DFT results

gold copper lead selenide (Au₂CuPbSe₄) in I4̄2m, no. 121 by rev-vdW-DF2 → electronic density of states near the Fermi level (within about 0.2 eV) 0.594 states/eV per atom
Nb3ZnIn2 in P4/mmm, at 3 GPa by r2SCAN (remark: doubtful) → electronic density of states near the Fermi level (within about 0.2 eV) 0.389 states/eV per atom
Cu2MnGeS4 in I-42m by HSE06 → heat of formation -0.63 eV per atom
TiRhCoPb intermetallic in F4̄3m, no. 216 by HISS (remark: not the ground state; without LO-TO splitting) → top zone-centre optical mode 218 1/cm
Ir5NiGe4 in Pm by HSE06 → heat of formation -0.11 eV per atom
K₇Ag₅Sb₄O₁₆ in P2, no. 3 by r2SCAN → density 5.227 g/cm3, ⟨dNN⟩ 2.163 Å, unit-cell parameter a 7.496 Å, b lattice parameter 7.200 Å, cell parameter along the c axis 9.161 Å, β angle of the conventional unit cell 91.09 °
Au₂Al₂GeO₆ in C2/m, no. 12 by PBEsol → volume 12.0 Å3/atom
NiWSe4 in P2/c, +1.5% uniaxial strain along [100] by r2SCAN+rVV10 → electronic density of states near the Fermi level (within about 0.4 eV) 0.611 states/eV per atom, ΔE vs. the undeformed cell 1.116 meV atom⁻¹, uniaxial stress (+ tensile, − compressive) 1.364 GPa
GeBi₂Te₄ in R3̄m, no. 166 by rVV10 → volume 33.9 Å3/atom [expt.: volume = 29.61 Å³/atom (diffraction)]
HfPd₂In intermetallic in P4/mmm, no. 123, (001) plane strained biaxially by +0.8% by r2SCAN → electronic density of states near the Fermi level (within about 0.2 eV) 0.478 states/eV per atom, mean Fermi speed 4.224 10⁵ m/s, ΔE vs. the undeformed cell 1.446 meV atom⁻¹, mean in-plane stress (negative in compression) 1.579 GPa
Ge₂SiN₄ in I4̄2d, no. 122, -1% axial strain in the [001] direction by GW (G0W0@r2SCAN) → threshold energy for strong absorption (10 per micrometer) 6.101 eV, reflectivity at 589 nm 12.81 %, real refractive index (589 nm) 2.115, k (589 nm) 0.000, real refractive index (193 nm) 2.574, k (193 nm) 0.200
MoIr3Ni2 in C2/m by HSE06 → heat of formation -0.01 eV per atom
Ca₂BiSbO₆ in R3̄, no. 148 by HLE17 → median optical transition energy 7.306 eV
Ag₅Cu₃ intermetallic in P2/m, no. 10 by HSE06 (remark: doubtful: it includes the strain energy of another functional's geometry) → heat of formation 0.07 eV per atom
AsTe in Fm3̄m, no. 225 by HISS+SOC → volume 25.0 Å3/atom
TiSnPtTe6 in Cm, -3.6% biaxial strain in the (010) plane, other dimensions held by MGGAC → electronic density of states near the Fermi level (within about 0.2 eV) 0.077 states/eV per atom